[GW (G0W0@PBE)] trigonal magnesium difluoride (MgF2) [P-3m1]: calculated minimum direct band gap = 11.03 eV; vs experiment: MgF2 (P42/mnm): band gap 12.0 eV
[PBEsol] orthorhombic MgCd2S3 [Imm2]: effective mass of electrons = 0.18 m₀
[PBEsol] BaSrZrPbO6 [F-43m]: heat of formation = -2.59 eV/atom
[PET-OMAD-S (machine-learned potential)] cubic BaZrO3 [Pm-3m], +0.8% biaxial strain in the (110) plane: mean atomic volume = 14.8 Å³/atom; vs experiment: unstrained BaZrO3 (Pm-3m): volume 14.73 Å³/atom (diffraction)
[PET-MAD-S 1.6 (machine-learned potential)] hexagonal W2MoN3 [P-6m2]: mean atomic volume = 10.1 Å³/atom
[PBEsol] B3 aluminium arsenide: effective mass of electrons = 0.31 m₀; vs experiment: electron mass 0.71 m_e (zinc blende, density-of-states)
[r2SCAN] TiAl3-type Pd3In, I4/mmm (form 2) before relaxation: density of electronic states g(E) within roughly 0.2 eV on either side of the Fermi level = 0.359 states/eV per atom, average electron speed at the Fermi level = 7.342 10⁵ m/s, Hill shear modulus = 47.94 GPa, isotropic Young's modulus in the Voigt–Reuss–Hill (VRH) scheme = 130.8 GPa, c11 = 208.2 GPa, c12 = 121.3 GPa
[WC] trigonal Ti2ZrCN2 [P3m1], +2% uniaxial deformation along [1-100]: calculated band gap Eg = 0.00 eV
[rigid-ion Morse (force field)] tetragonal Sr2ZrSnO6 [P4/mbm]: maximum zone-centre vibrational frequency of the computational cell = 925.8 cm⁻¹, E − E(I4/m ordering) = 0.857 meV/atom
[r2SCAN] tetragonal HfCrFe2 [P4/mmm], -3.6% uniaxial deformation along [001]: density of electronic states g(E) within roughly 0.2 eV on either side of the Fermi level = 1.023 states/eV per atom, average electron speed at the Fermi level = 2.210 10⁵ m/s, strain energy per atom = 14.36 meV/atom, σ (uniaxial, tension positive) = -8.967 GPa
[r2SCAN+rVV10] rhombohedral Ge2C3 [R3m], biaxially strained by -0.75% in the (0001) plane: density of electronic states g(E) within roughly 0.2 eV on either side of the Fermi level = 0.119 states/eV per atom, strain energy per atom = 1.805 meV/atom, average in-plane stress (tensile positive) = -3.247 GPa
[optB86b-vdW] Pb [Im-3m] (remark: doubtful: the cell is unstable against strain in DFT): c11 = 28.38 GPa, c12 = 50.78 GPa, c44 = 19.68 GPa